DFT results

a hybrid's calculation of manganese's light (HSE06 ΔSCF on r2SCAN+U's structure, scaled to measurement) gives RbTaO3 in Pm-3m an E(²E) of Mn⁴⁺ of 1.74 eV.
a hybrid's calculation of manganese's light (HSE06 ΔSCF on r2SCAN+U's structure, scaled to measurement) predicts that calcite-type AlBO3 has an E(²E) of Mn⁴⁺ of 1.79 eV.
a hybrid's calculation of manganese's light (HSE06 ΔSCF on r2SCAN+U's structure, scaled to measurement) gives rhombohedral AgTaO3 in R-3c (ion: Mn4+) an E(²E) of Mn⁴⁺ of 1.75 eV.
a hybrid's calculation of manganese's light (HSE06 ΔSCF on r2SCAN+U's structure, scaled to measurement) predicts that orthorhombic MgInAlO4 in Imma has an E(²E) of Mn⁴⁺ of 1.91 eV.
a hybrid's calculation of manganese's light (HSE06 ΔSCF on r2SCAN+U's structure, scaled to measurement) gives normal spinel MgAl2O4 an E(²E) of Mn⁴⁺ of 1.88 eV.
a hybrid's calculation of manganese's light (HSE06 ΔSCF on r2SCAN+U's structure, scaled to measurement) gives NaCa5TaO8 in Immm an E(²E) of Mn⁴⁺ of 1.90 eV.
a hybrid's calculation of manganese's light (HSE06 ΔSCF on r2SCAN+U's structure, scaled to measurement) gives Mg2InNbO6 in R3 (ion: Mn4+) an E(²E) of Mn⁴⁺ of 1.87 eV.
a hybrid's calculation of manganese's light (HSE06 ΔSCF on r2SCAN+U's structure, scaled to measurement) predicts that monoclinic MgScAlO4 in P2/m (ion: Mn4+) has an E(²E) of Mn⁴⁺ of 1.98 eV.